Computed values

ordered Mg0.5Zn0.5O [P4/mmm] / PBEsol (remark: without LO-TO splitting) / ω_max(Γ): 497 cm⁻¹
CuPt-ordered Ga0.5Al0.5As, uniaxial strain ∥ [0001]: -3% / MACE-MPA-0 (machine-learned potential) (remark: without LO-TO splitting) / ω_max(Γ): 340 cm⁻¹
ordered AlTe0.5Se0.5 [R3m], keeping the Ga2TeSe lattice / PBE+D3(BJ) (remark: without LO-TO splitting) / ω_max(Γ): 447 cm⁻¹
WRuCN [P-6m2] / PET-OMat-S (machine-learned potential) (remark: without LO-TO splitting) / ω_max(Γ): 608 cm⁻¹
α-quartz silica / non-SCC DFTB (tight binding) (remark: without LO-TO splitting) / ω_max(Γ): 1178 cm⁻¹; vs experimental value: highest zone-centre phonon = 1157 cm⁻¹ (1.5 K, infrared reflectivity fit)
bismuth chloride [Pm-3m], under biaxial strain of +2% in the (001) plane, other dimensions fixed / PBEsol (remark: doubtful; without LO-TO splitting) / ω_max(Γ): 78 cm⁻¹
VTaK2O6 [P4/mmm] / r2SCAN (remark: without LO-TO splitting) / ω_max(Γ): 792 cm⁻¹
ordered Si0.5Ge0.25Sn0.25 [P-4m2] / PET-MAD-S 1.6 (machine-learned potential) (remark: without LO-TO splitting) / ω_max(Γ): 377 cm⁻¹